C11H17NO3 (P1): calculated and measured properties

Volume: calculated: r2SCAN+D3(BJ) 8.382 Å³/atom; rVV10 8.294 Å³/atom; r2SCAN+rVV10 8.3 Å³/atom; HSE06+D3 8.491 Å³/atom; r2SCAN+D4 8.456 Å³/atom | experiment: 8.79 Å³/atom (150 K, diffraction)